Computed values

GGA-PBE predicts that MgZn5O6 (R3) (-2% biaxial strain in the (0001) plane) has a calculated E_g (direct) of 1.328 eV.
HSE06 gives AlO4P (P3121, No. 152) (at 15 gigapascals) a calculated E_g (direct) of 8.478 eV.
LDA predicts that CdO3Zr (R3c, No. 161) (under biaxial strain of +1% in the (10-10) plane, other dimensions fixed) has a calculated E_g (direct) of 2.434 eV.
rSCAN gives alpha-Fe2O3 (R-3c) (+1.5% biaxial strain in the (0001) plane) (remark: doubtful: the run may have ended in a false, metastable or unconverged electronic or spin state) a calculated E_g (direct) of 1.315 eV. In the lab, unstrained Fe2O3 (corundum, R-3c) shows a smallest direct gap of 2.58 eV (photoelectrochemical spectral response).
HSE06@PBE gives W3MoS4Se4 (Pmm2) (+2% biaxial strain in the (010) plane) a calculated E_g (direct) of 1.265 eV.
HSE06@PBE gives defect chalcopyrite Ga2HgSe4 a calculated E_g (direct) of 1.799 eV. Experiment gives it a smallest direct gap of 1.95 eV (thiogallate, 300 K, optical).
HSE06 gives AgCoO2 (R-3m, No. 166) (shear strain of +4.5% between the [0001] and [11-20] directions) a calculated E_g (direct) of 3.456 eV.
r²SCAN predicts that ordered Cd0.5Hg0.5S (P-6m2, No. 187) has a calculated E_g (direct) of 0.342 eV.
PBE0 predicts that NbO6SbSr2 (Amm2, No. 38) has a calculated E_g (direct) of 4.680 eV.
r2SCANh predicts that CaO6SrTi2 (Pmm2, No. 25) (+2.25% [100] uniaxial strain, lateral dimensions fixed) has a calculated E_g (direct) of 3.541 eV.
rev-vdW-DF2 predicts that AlBC2Cu2 (P-6m2, No. 187) (remark: doubtful: the gap is so narrow that the bands may be crossed or inverted) has a calculated E_g (direct) of 0.290 eV.
GGA-PBEsol gives KLiNb2O6 (R3m) (+1.6% biaxial strain in the (0001) plane, other dimensions held) a calculated E_g (direct) of 2.125 eV.
HSE06 gives RbBiTe2 (P63/mmc) a calculated E_g (direct) of 1.892 eV.
GFN1-xTB (tight binding) gives GeSi3C4 (P3m1) (-1.5% biaxial strain in the (0001) plane, other dimensions held) a calculated E_g (direct) of 3.419 eV.
GW (G0W0 from PBEsol) gives marcasite-type FeSe2 (Pnnm) a calculated E_g (direct) of 0.785 eV.
HSE06@PBE gives PbZrO3 (P4mm) (-1% biaxial strain in the (001) plane) a calculated E_g (direct) of 3.787 eV.
GGA-PBEsol gives C5Si3Ti2 (P3m1, No. 156) (+1% [0001] uniaxial strain, lateral dimensions fixed) a calculated E_g (direct) of 1.176 eV.
HSE06 gives SiO2 (Cc) (+3% uniaxial strain along [010]) a calculated E_g (direct) of 7.248 eV. When unstrained SiO2 (P42/mnm) is measured, the optical gap is 8.75 eV (single crystal, 290 K, optical absorption threshold).
PBE+U predicts that GeO4Zr (P21/c, No. 14) has a calculated E_g (direct) of 2.468 eV.
PBE0@PBE gives HI3K4 (P4/mmm, No. 123) (using the K4HBr3 cell parameters) a calculated E_g (direct) of 5.554 eV.
PBE+D4 gives Ga5AlAs6 (R3) a calculated E_g (direct) of 0.358 eV.
LDA gives B2Fe (Pnma, No. 62) (under biaxial strain of +2% in the (010) plane, other dimensions fixed) a calculated E_g (direct) of 0.504 eV.
PBE0@PBE predicts that Hf2N4Si (Imma, No. 74) has a calculated E_g (direct) of 3.275 eV.
HSE06 gives ordered InAs0.25Sb0.75 (P-43m, No. 215) a calculated E_g (direct) of 0.222 eV.
optB88-vdW predicts that GeSbScSe5Sn (P3m1, No. 156) (-1% (0001) biaxial strain) has a calculated E_g (direct) of 0.769 eV.
TPSS gives tetragonal LaO4V (+1% (100) biaxial strain) a calculated E_g (direct) of 3.242 eV.
HSE03 predicts that Al4AsGaP4 (R3m, No. 160) has a calculated E_g (direct) of 2.531 eV.
GGA-PBE gives Cl3Cs2I3Tl2 (R3m, No. 160) (+0.5% (0001) biaxial strain) a calculated E_g (direct) of 1.023 eV.
HSE06 predicts that CaLa2S4 (I-42d) has a calculated E_g (direct) of 3.115 eV. Experimentally, CaLa2S4 (Th3P4 type, I-43d) has a band gap of 2.7 eV (powder).
r2SCAN+D3(BJ) gives AlGa2N3 (Immm, No. 71) (uniaxial strain ε = -1% along [001]) a calculated E_g (direct) of 2.202 eV. In the lab, AlGa2N3 (alloy, P63mc) shows a band gap of 4.09 eV (film, photoluminescence peak).
HSE06@PBE predicts that GaInSSe (P3m1, No. 156) (-1.5% (0001) biaxial strain) has a calculated E_g (direct) of 1.707 eV.
GLLB-SC predicts that ordered W0.5Mo0.5S2 (P-6m2, No. 187) (+1.5% (0001) biaxial strain) has a calculated E_g (direct) of 1.578 eV. When unstrained W0.5Mo0.5S2 (alloy, 2H, P63/mmc) is measured, the smallest direct gap is 1.94 eV (80 K, reflectance spectroscopy).